Simulation summary

Crystal, Space group, Case, Method, Remark, Result, lab value
ZrMoN2, P-6m2, -, GGA-PBE, -, density of states within about 0.2 eV of the Fermi level 0.254 states/eV per atom; mean Fermi velocity 2.538 10⁵ m/s, -
tetragonal Y2PtZn, No. 123, -, GGA-PBEsol, -, density of states within about 0.2 eV of the Fermi level 0.607 states/eV per atom; mean Fermi velocity 4.557 10⁵ m/s; shear modulus (Hill average) 39.25 GPa; Young's modulus (Hill average) 102.3 GPa; elastic constant C11 139.7 GPa; elastic constant C12 71.64 GPa, -
orthorhombic CoNiSi2, No. 26, -, GGA-PBE, -, density of states within about 0.2 eV of the Fermi level 0.344 states/eV per atom, -
trigonal Ti2YScO6, No. 156, -, r²SCAN, -, density of states within about 0.2 eV of the Fermi level 0.366 states/eV per atom; spin polarisation near the Fermi level 99.99 %; largest spin moment on one atom 0.978 μB, -
ScPd2In, Fm-3m, on the lattice of ScAg2In, GGA-PBEsol, -, density of states within about 0.2 eV of the Fermi level 0.556 states/eV per atom; mean Fermi velocity 6.253 10⁵ m/s, -
rock-salt CdTe, -, -, PBE+SOC, -, density of states within about 0.2 eV of the Fermi level 0.440 states/eV per atom; mean Fermi velocity 4.722 10⁵ m/s, -
FeNi, R-3m, -, WC, -, density of states within about 0.2 eV of the Fermi level 0.843 states/eV per atom; mean Fermi velocity 3.618 10⁵ m/s; spin polarisation near the Fermi level -57.60 %; largest spin moment on one atom 2.488 μB, "Fe0.5Ni0.5 (alloy, Fm-3m): ordered moment = 2.54 μB (single crystal, for Fe, 300 K, disordered, neutron scattering)"
tetragonal Fe2P, No. 129, -, GGA-PBEsol, -, density of states within about 0.2 eV of the Fermi level 0.984 states/eV per atom; spin polarisation near the Fermi level -57.50 %; largest spin moment on one atom 1.724 μB, "Fe2P (P-62m): ordered moment = 0.92 μB (single crystal, for Fe, 77 K, polarized neutron diffraction at liquid-nitrogen temperature)"
orthorhombic HfZrTi2Si4, No. 47, -, PBE+rVV10L, -, density of states within about 0.2 eV of the Fermi level 0.546 states/eV per atom, -
rhombohedral Tl4AsF, No. 166, under uniaxial strain of +1% in the [11-20] direction, GGA-PBE, doubtful, density of states within about 0.2 eV of the Fermi level 0.370 states/eV per atom, -
MnP-type NiSi, No. 62, under uniaxial strain of -1% in the [010] direction, GGA-PBE, -, "density of states within about 0.2 eV of the Fermi level 0.261 states/eV per atom; energy relative to the unstrained cell 0.349 meV/atom; uniaxial stress, positive in tension -0.937 GPa", -
Gd2SeP, R-3m, +1% biaxial strain in the (0001) plane, GGA-PBEsol, doubtful, density of states within about 0.2 eV of the Fermi level 0.545 states/eV per atom, -
L12 TiNi3, -, -, GGA-PBEsol, doubtful, density of states within about 0.2 eV of the Fermi level 0.241 states/eV per atom, -
NbTi2Si2Ge, P2/m, -, r²SCAN, -, density of states within about 0.2 eV of the Fermi level 0.458 states/eV per atom, -
tetragonal Ta2B, No. 140, -, GGA-PBEsol, -, "density of states within about 0.2 eV of the Fermi level 0.472 states/eV per atom; Drude plasma energy (mean over directions) 4.643 eV; Drude plasma energy (in the basal plane) 3.841 eV; Drude plasma energy (along c) 5.930 eV; resistivity times mean free path, ρλ (mean over directions) 11.49 10⁻¹⁶ Ω m²; resistivity times mean free path, ρλ (in the basal plane) 16.11 10⁻¹⁶ Ω m²", -
monoclinic TiHf2NbC4, No. 12, +1.6% (100) biaxial strain, GGA-PBE, -, density of states within about 0.2 eV of the Fermi level 0.243 states/eV per atom, -
tetragonal Ge2Si, No. 139, -, r²SCAN, doubtful, density of states within about 0.2 eV of the Fermi level 0.389 states/eV per atom, -
tetragonal NbMnN, No. 119, in the VMnN lattice, GGA-PBE, -, density of states within about 0.2 eV of the Fermi level 0.548 states/eV per atom; spin polarisation near the Fermi level 4.56 %; largest spin moment on one atom 1.626 μB, -
Co3Pd3Ni2, Pmm2, -, LAK, -, density of states within about 0.2 eV of the Fermi level 0.721 states/eV per atom; spin polarisation near the Fermi level -68.03 %; largest spin moment on one atom 2.170 μB, -
BaGdSi4, Immm, +1% biaxial strain in the (010) plane, GGA-PBEsol, -, "density of states within about 0.2 eV of the Fermi level 0.521 states/eV per atom; spin polarisation near the Fermi level -20.15 %; largest spin moment on one atom 6.742 μB; energy relative to the unstrained cell 1.833 meV/atom; mean in-plane stress, positive in tension 1.340 GPa", -
hexagonal Ni2Ge, No. 194, -2% (0001) biaxial strain, WC, -, "density of states within about 0.2 eV of the Fermi level 0.598 states/eV per atom; energy relative to the unstrained cell 15.31 meV/atom; mean in-plane stress, positive in tension -11.16 GPa", -
antifluorite Mg2Pb, -, +2% axial strain along [110] at fixed cross-section, GGA-PBEsol, -, "density of states within about 0.2 eV of the Fermi level 0.108 states/eV per atom; energy relative to the unstrained cell 2.084 meV/atom; uniaxial stress, positive in tension 1.272 GPa", -
orthorhombic MnFe4Co3, No. 35, +0.75% (001) biaxial strain, GGA-PBE, -, "density of states within about 0.2 eV of the Fermi level 1.008 states/eV per atom; spin polarisation near the Fermi level -12.08 %; largest spin moment on one atom 2.610 μB; energy relative to the unstrained cell 1.348 meV/atom; mean in-plane stress, positive in tension 2.551 GPa", -
monoclinic PtCo3SiGe3, No. 6, -, r²SCAN, doubtful, density of states within about 0.2 eV of the Fermi level 0.397 states/eV per atom, -